Computed values

Crystal  Symmetry  Case  Method  Volume per atom [Å³/atom]  measured
Rb2PdHg2Cl8  C2/m, no. 12  -  mBEEF  30.6  volume = 27.85 Å³/atom (diffraction)
C2H3AgClN  P2_1/m, no. 11  at 1.5 GPa  HSE06+D3(BJ)  12.4  -